compound, space group, theory, remark, result, experiment
CaMgAl₄C₄, P3̄m1, evGW0, -, theoretical Eg 2.1 eV, -
Cs₄BaCaH₈, P4/nmm, r²SCAN, -, heat of formation -0.4 eV/atom, -
chalcopyrite CdSiAs2, I-42d, DD-RSH-CAM with spin-orbit coupling, -, theoretical Eg 1.6 eV, band gap = 1.6 eV
Er₆Pd₂Pt, P6̄2m, BEEF-vdW, 4f moments left out, magnetic moment 0.0 μ_B/atom, -
PaNiAs, P6̄m2, r²SCAN, -, magnetic moment 0.0 μ_B/atom, -
HoAl₃, R3̄m, r²SCAN, 4f moments left out, magnetic moment 0.0 μ_B/atom, -
BaSe3S4, P3, HSE06, -, theoretical Eg 2.1 eV, -
Mn₃Nb₈O₁₆, Pmna, r²SCAN, -, rigidity modulus 60 GPa; Young modulus 157 GPa, -